Calculated properties

PBEsol+D3(BJ) run on AgCd2GaS4 in Pmn21, -3.6% uniaxial strain along [001] finished: calculated energy band gap = 1.25 eV; vs experiment: unstrained AgCd2GaS4 (orthorhombic, Pmn21): optical gap 2.15 eV (300 K)
HISS run on Co4WTi5 in P4/mmm finished: calculated energy band gap = 0.00 eV
HSE06 run on Zn2Hg4PbCdTe8 in Cm finished: calculated energy band gap = 0.70 eV
vdW-DF3-opt1 run on MoZr2Ge2 in P4/mbm, +3% biaxial strain parallel to (100) finished: calculated energy band gap = 0.00 eV
HSE06 run on MoPbF6 in P312 finished: calculated energy band gap = 2.02 eV
LDA run on ZrSn2Se6 in P-31c finished: calculated energy band gap = 0.00 eV
r²SCAN run on NaYIn2I6 in R3 finished: calculated energy band gap = 2.99 eV
r²SCAN run on Mg7SnS6Se2 in P3m1 finished: calculated energy band gap = 1.29 eV
r²SCANh run on PbCdS2 in I-42d finished: calculated energy band gap = 2.34 eV
TPSSh run on C6H11NSe5 in P1, under 2 GPa finished: calculated energy band gap = 2.10 eV
HSEsol run on InSbSe4 in C2/m finished: calculated energy band gap = 0.00 eV
PBEsol run on zinc iodide (ZnI2), isolated sheet finished: calculated energy band gap = 1.96 eV
r²SCAN+D3(BJ)-ATM+SOC run on Sn2Zn4Rh8CdMg in I4/mmm, with the lattice vectors of MgCdRh8Zn4Ge2 finished: calculated energy band gap = 0.00 eV
r²SCAN run on MnCoFe2Ni2 in P2/m, on the lattice of MnCoPt2Ni2 finished: calculated energy band gap = 0.00 eV
vdW-DF-cx run on CrAl4 in I4/m, spins ferromagnetic finished: calculated energy band gap = 0.00 eV
WC run on BiBa3O in Pm-3m, +1% biaxial strain parallel to (111) finished: calculated energy band gap = 0.00 eV
OFR2 run on TiTa2Si2C5 in P3m1, ordering with P3m1 symmetry, 10% of pairs unlike finished: calculated energy band gap = 0.00 eV
HSE06 run on Sr3BaO8 in Pmm2 finished: calculated energy band gap = 4.16 eV
PBEsol run on PtNi3Ta8 in P422 finished: calculated energy band gap = 0.00 eV
LDA run on In3Cu4Ni4Pd in P3m1 finished: calculated energy band gap = 0.00 eV
PBEsol run on RhCo3Y2B4C2 in C222 finished: calculated energy band gap = 0.00 eV
HSE06 run on CdMg4S4Te in I4/m finished: calculated energy band gap = 1.90 eV
HSE06 run on CrCo2Te4 in C2/m, on the lattice of CrRh2Te4 finished: calculated energy band gap = 0.00 eV
HSE06+D3(BJ) run on PtHf2S2Se4 in Cm, +2% axial strain along [001] at fixed cross-section finished: calculated energy band gap = 1.56 eV
HSE06 run on Mn3P in I-4, -1.6% uniaxial strain along [001] finished: calculated energy band gap = 0.00 eV; vs experiment: unstrained Mn3P (I-4): band gap 0 eV (a metal, no gap)
N12-SX run on Pb2HgSn3S6 in C2/m finished: calculated energy band gap = 0.66 eV
rSCAN run on AlCuCo in F-43m finished: calculated energy band gap = 0.00 eV
HSE12s run on ZrN in P-62m finished: calculated energy band gap = 0.00 eV; vs experiment: ZrN (phase not stated): band gap 0 eV (metallic, no gap)
r²SCAN run on NiPt7Ge4 in C2/m finished: calculated energy band gap = 0.00 eV
HSE06 run on AgY5Se8 in I-4 finished: calculated energy band gap = 2.34 eV
vdW-DF2 run on InCo2MnN in P4/mmm finished: calculated energy band gap = 0.00 eV
M11 run on Bi2Si3O9 in P63/m finished: calculated energy band gap = 10.64 eV